DFT results

Within r2SCAN, a (100) film of FeCoNi (about 12 Å thick ({0001} on the underlying hexagonal axes), with Pt for the outermost Co) is found to have a total magnetic moment per atom of 1.49 μB/atom.
The (100) surface of cobalt palladium germanide CoPdGe (P4/nmm) (3.6-Å-thick slab) was studied in r2SCAN, where its total magnetic moment per atom equals 0.55 μB/atom.
An ultrathin sheet of NbSe₇Ta₂TeV was studied in PBEsol, where its total magnetic moment per atom equals 0.15 μB/atom.
Experimentally, ThFe3 (R-3m) has a saturation moment per atom of 1.03 μB (PuNi3 type, 0 K). the Th-Fe compound ThFe₃ (R3̄m) was studied in r2SCAN, where its total magnetic moment per atom equals 1.54 μB/atom.
Within HSE06, VSnS3Se (P21/m) is found to have a total magnetic moment per atom of 0.22 μB/atom.
the Fe-Cu-Pt-Ni compound Fe₂Cu₄PtNi (Amm2) was studied in PBEsol, where its total magnetic moment per atom equals 0.83 μB/atom.
The (112̄0) surface of hafnium vanadium nitride HfVN₂ (P6̄m2) (3.6-Å-thick slab) was studied in r2SCAN, where its total magnetic moment per atom equals 0.56 μB/atom.
A (0001)-cut slab of cobalt (film thickness ~8 Å) was studied in PBEsol, where its total magnetic moment per atom equals 1.66 μB/atom.
A (100)-cut slab of manganese aluminum antimonide Mn₂AlSb (thickness: approx. 10 Å, indexing: ordered cell) was studied in r2SCAN, where its total magnetic moment per atom equals 1.57 μB/atom.
A (0001)-cut slab of Co-Cu compound CoCu₂ (parent-cubic {111} orientation, with a thickness of about 13 Å) was studied in PBE, where its total magnetic moment per atom equals 0.54 μB/atom.
Experimentally, SrRuO3 (orthorhombic distorted perovskite (GdFeO3 type), Pnma) has a saturation moment per atom of 0.28 μB (high-field magnetization). tetragonal perovskite SRO (I4/mcm) was studied in PBE, where its total magnetic moment per atom equals 0.35 μB/atom.
the Fe-Co compound Fe₂Co (Fmmm) was studied in PBE, where its total magnetic moment per atom equals 2.28 μB/atom.
Within PBE, the (110) surface of Mn-Au-Al compound MnAu₂Al (Fm3̄m) (9.0-Å-thick slab) is found to have a total magnetic moment per atom of 1.04 μB/atom.
Within PBE, a (001) film of CoPt (about 9 Å thick ({10-10} on the underlying hexagonal axes), with Si for the outermost Pt) is found to have a total magnetic moment per atom of 0.65 μB/atom.
An ultrathin sheet of vanadium tetrafluoride (P2₁/c) (1 layer thick) was studied in r²SCAN+D3(BJ), where its total magnetic moment per atom equals 0.20 μB/atom.
Within PBEsol, the (112̄0) surface of Co-Cu compound Co₂Cu (P3̄m1) (6.2-Å-thick slab) is found to have a total magnetic moment per atom of 1.13 μB/atom.
the bismuth manganese iron oxide Bi₂MnFeO₆ (R3) was studied in PBEsol, where its total magnetic moment per atom equals 0.70 μB/atom.
The (010) surface of Fe-Co-Pd-Ni compound Fe₃CoPdNi (Amm2) (3.6-Å-thick slab) was studied in LDA, where its total magnetic moment per atom equals 1.91 μB/atom.
The (010) surface of cobalt nickel boride CoNiB (Ima2) (4.9-Å-thick slab) was studied in r2SCAN, where its total magnetic moment per atom equals 0.46 μB/atom.
the titanium vanadium cobalt nitride TiVCo₆N₂ (Fm3̄m) was studied in WC, where its total magnetic moment per atom equals 0.72 μB/atom.
the rutile vanadium dioxide(001) surface (5.7-Å-thick slab) was studied in rev-vdW-DF2, where its total magnetic moment per atom equals 0.34 μB/atom.
the tantalum vanadium telluride TaVTe₈ (P422) was studied in RPBE, where its total magnetic moment per atom equals 0.08 μB/atom.
Within PBEsol, the rubidium zinc nickel chloride Rb₂ZnNiCl₆ (P3̄m1) is found to have a total magnetic moment per atom of 0.20 μB/atom.
Within PBE, the bismuth iron ruthenium oxide Bi₂FeRuO₆ (R3) is found to have a total magnetic moment per atom of 0.48 μB/atom.